Task: estimate the rSCAN result for trigonal GaAlAsSb (space group P3m1, no. 156).
Answer: conduction-band effective mass 0.15 m₀

Task: estimate the PBEsol result for hexagonal In2GaAlO6 (space group P-6m2, no. 187).
Answer: bulk modulus B 184 GPa

Q: What does PBEsol give for an atomically thin sheet of TiTe2?
A: The density of states within about 0.2 eV of the Fermi energy is 0.453 states/eV per atom.

Q: What does PBEsol give for orthorhombic In4Al2N3As3 (space group Pmm2, no. 25) ((001) plane strained biaxially by -1%) (remark: doubtful)?
A: The E(ε) − E(0) is 1.137 meV/atom.

Q: What does GLLB-SC give for trigonal Ga2PAs (space group P3m1, no. 156)?
A: The conduction-band effective mass is 0.18 m₀.

Task: estimate the LDA result for hexagonal MoSeTe (space group P-6m2, no. 187) ((0001) plane strained biaxially by -2%) (remark: doubtful: the gap is so narrow that the bands may be crossed or inverted).
Answer: calculated smallest direct gap 0.292 eV

Q: What does LDA give for orthorhombic NiGe (space group Pnma, no. 62) (+1.12% shear deformation between [001] and [010]) (remark: doubtful: the k-mesh, or the interpolation on it, may be too coarse)?
A: The density of states within about 0.2 eV of the Fermi energy is 0.268 states/eV per atom.

Task: estimate the PBEsol result for Ti2GeSi3 (space group C222) (+5.4% shear strain between [010] and [001]).
Answer: calculated band gap E_g 0.00 eV

Q: What does Stillinger-Weber (force field) give for tetragonal CdHg4S5 (space group I-4m2, no. 119) (+1.5% uniaxial deformation along [110])?
A: The E(ε) − E(0) is 0.998 meV/atom and the uniaxial stress σ (positive in tension) is 0.863 GPa.

Q: What does rSCAN give for wolframite-type ScNbO4 (space group P2/c, no. 13) ((001) plane strained biaxially by +2%) (remark: doubtful)?
A: The hole effective mass (harmonic mean over directions) is 2.700 m₀.

Task: estimate the PBEsol result for trigonal Al3P2As (space group P3m1, no. 156).
Answer: lowest optical-branch frequency at the BZ center (negative for an imaginary mode) 74.86 cm⁻¹ and direction-averaged optical dielectric constant 8.703

Task: estimate the r2SCAN result for orthorhombic MgZnSeTe (space group Pmm2, no. 25).
Answer: lowest optical-branch frequency at the BZ center (negative for an imaginary mode) 62.79 cm⁻¹

Q: What does r2SCAN give for rock-salt AlAs (space group Fm-3m, no. 225)?
A: The mean atomic volume is 18.3 Å^3/atom.
As measured, AlAs (F-43m) has a volume of 22.67 Å³/atom (diffraction).

Task: estimate the HSE06 result for trigonal Al5BP6 (space group P3m1, no. 156).
Answer: calculated smallest direct gap 1.645 eV

Q: What does PBEsol give for trigonal HfSnO4 (space group P-3m1, no. 164)?
A: The mean atomic volume is 29.4 Å^3/atom.

Task: estimate the PBE+D3(BJ) result for TaWMo2Se8 (space group P-6m2).
Answer: lattice constant a 3.318 Å, unit-cell parameter c 25.40 Å, ρ 8.150 g cm⁻³ and mean NN distance 2.547 Å